RaPdCl6 (space group No. 166)
functional: B3LYP+SOC
calculated smallest direct gap: 2.197 eV

Pb2CdSnSe4 (space group No. 160)
functional: SCAN
calculated band gap: 0.49 eV

Rb2CrCl4 (space group No. 139)
functional: r2SCAN+rVV10
calculated band gap: 0.00 eV

Mg3Sc2Rh (space group No. 123)
functional: DFT-LDA
calculated band gap: 0.00 eV

NbAs (space group No. 109), -2% biaxial strain in the (110) plane
functional: GGA-PBEsol
lowest optical phonon at the zone centre (negative if imaginary): 152.2 cm⁻¹

MoC (space group No. 63)
functional: GGA-PBEsol
density of states within about 0.2 eV of the Fermi level: 0.487 states/eV per atom
mean Fermi velocity: 5.920 10⁵ m/s

Fe7Ga (space group Fm-3m)
functional: r2SCAN+rVV10
density of states within about 0.2 eV of the Fermi level: 0.605 states/eV per atom
spin polarisation near the Fermi level: -62.34 %
largest spin moment on one atom: 2.960 μB

Ca2PtGaO6 (space group No. 148), at 12 GPa
functional: r2SCAN-L
calculated band gap: 0.00 eV

Ba4Po3S (space group No. 221)
functional: DD-r2SCANH
calculated smallest direct gap: 2.808 eV

Nb3V3Al2 (space group I4mm)
functional: HSE03
volume: 15.6 Å³/atom

Nb (space group Im-3m)
functional: GGA-PBEsol
density of states within about 0.2 eV of the Fermi level: 1.509 states/eV per atom
mean Fermi velocity: 5.678 10⁵ m/s
Drude plasma energy (mean over directions): 9.408 eV
resistivity times mean free path, ρλ (mean over directions): 3.850 10⁻¹⁶ Ω m²
observed: plasma energy = 7.91 eV (from infrared Drude fit, optical), product of resistivity and mean free path = 3.72 10⁻¹⁶ Ω m² (the material constant of Mayadas et al.)

Sn2PtS3Se3 (space group No. 156)
functional: r2SCAN+rVV10
electron effective mass: 0.42 m_e